First-principles data

With GW (G0W0@PBE), we obtain for HfO2 (I41/amd, No. 141) (at the lattice parameters of TiO2) a calculated direct band gap of 6.551 eV. Experiment gives unstrained HfO2 (monoclinic, P21/c) a smallest direct gap of 5.61 eV (powder, 300 K, diffuse reflectance).

With TASK, we obtain for Li2ClI (R-3m, No. 166) (-3.6% (10-10) biaxial strain, out-of-plane dimension fixed) a calculated direct band gap of 5.559 eV.

Calculations on Zr3Si3N8 (C2) (at 8 GPa) with mBJ yield a calculated direct band gap of 2.249 eV.

With DFT (r2SCAN), we obtain for wurtzite ZnS (P63mc) (-1.2% biaxial strain in the (0001) plane) a calculated direct band gap of 2.600 eV. As measured, unstrained ZnS (2H, P63mc) has a band gap of 3.91 eV (2 K, gap at Gamma).

Calculations on MgSnO3 (R32, No. 155) (ε_[11-20] = +2.4%, uniaxial) with HSE06@PBE yield a calculated direct band gap of 3.902 eV.

With GW (G0W0@LDA), we obtain for tetragonal PbTiO3 (P4mm, No. 99) a calculated direct band gap of 3.748 eV.

Calculations on a sheet of HfZrN2Br2 (+3% uniaxial strain in its plane, at right angles to a shortest lattice vector) with DFT (LDA) yield a calculated direct band gap of 2.091 eV.

Calculations on CaMgSeTe (R3m, No. 160) with LDA (VWN) yield a calculated direct band gap of 1.678 eV.

Calculations on InSe (Pnnm, No. 58) (Pnnm starting model) with DFT (r2SCAN) yield a calculated direct band gap of 1.493 eV. As measured, InSe (rhombohedral, R3m) has a smallest direct gap of 1.35 eV.

With DFT (PBEsol), we obtain for InHF2 (P4/mmm, No. 123) a calculated direct band gap of 1.873 eV.

Calculations on TaNb2N3 (R32, No. 155) with PBE0 (remark: doubtful: the k-points may have missed a band edge, or a crossing of bands) yield a calculated direct band gap of 0.644 eV.

With WC, we obtain for ZnO (F-43m, No. 216) ((110) biaxial strain, ε = -3%) a calculated direct band gap of 0.586 eV. Experiment gives unstrained ZnO (zinc blende, F-43m) a band gap of 3.27 eV.

With GW (G0W0@LDA), we obtain for ZnSiN2 (P3m1, No. 156) (ε_[0001] = +1%, uniaxial) a calculated direct band gap of 1.981 eV.

With r2SCAN+rVV10, we obtain for Sr2Pb2O3S (Fmm2) a calculated direct band gap of 0.839 eV.

Calculations on rock-salt SrS (under 6 GPa pressure) with GW (G0W0@PBE) yield a calculated direct band gap of 4.230 eV. Experimentally, SrS (NaCl structure, Fm-3m) at ambient pressure has a smallest direct gap of 4.83 eV (2 K, at X).

With HSE06@PBE, we obtain for CaSrPt2O6 (P-6m2, No. 187) a calculated direct band gap of 3.597 eV.

With DFT (PBE), we obtain for Cd4P6ICl (C2, No. 5) ((010) biaxial strain, ε = +1.6%) a calculated direct band gap of 1.518 eV.

Calculations on rutile SnO2 (P42/mnm, No. 136) with LAK yield a calculated direct band gap of 1.927 eV. Measurements on it find a band gap of 3.6 eV (300 K, optical).

Calculations on MgCd3Te4 (Cm, No. 8) ((010) biaxial strain, ε = +1.2%) with HSE06@PBE yield a calculated direct band gap of 1.771 eV.

With r2SCANh, we obtain for Sc2GaAlO6 (R3, No. 146) a calculated direct band gap of 6.015 eV.

With mBJ, we obtain for w-BN (P63mc) a calculated direct band gap of 9.671 eV. Experiment gives BN (hexagonal (h-BN), P63/mmc) a smallest direct gap of 6.4 eV (film, 300 K, photocurrent spectroscopy).

With hybrid DFT (HSE06), we obtain for Sr2ScNbO6 (P4/mmm, No. 123) a calculated direct band gap of 2.233 eV.

Calculations on ZnCdIn4O8 (F-43m, No. 216) with hybrid DFT (HSE06) yield a calculated direct band gap of 2.732 eV.

Calculations on In2Ga2SSe3 (P3m1, No. 156) ((0001) biaxial strain, ε = -3%) with r2SCAN+rVV10 yield a calculated direct band gap of 1.543 eV.